Calculated properties

Q: What does r2SCAN give for zinc blende ZnS (strained +4.5% in shear between [110] and [001]) (remark: without LO-TO splitting)?
A: The top zone-centre optical mode is 278 1/cm.
Experimentally, unstrained ZnS (F-43m) has a highest zone-centre phonon of 278 cm⁻¹ (at 16 K, by Raman scattering).

Q: What does r2SCAN give for HfRh2Zn (space group P4/mmm)?
A: The resistivity ρ at 300 K is 12.6 micro-ohm cm.

Task: estimate the r2SCAN result for Hg₂Tl₂RbCsS₄ (space group #3) ((001)-plane biaxial strain: +1%, cell clamped out of plane).
Answer: minimum optical phonon frequency ω_min at the Γ point (imaginary modes negative) 10.93 1/cm, direction-averaged optical dielectric constant 4.490 and polarization-averaged long-wavelength refractive index 2.119

Task: estimate the PET-OMAD-S (machine-learned potential) result for HgMgSi₂P₄ (space group #82).
Answer: incompressibility 79 GPa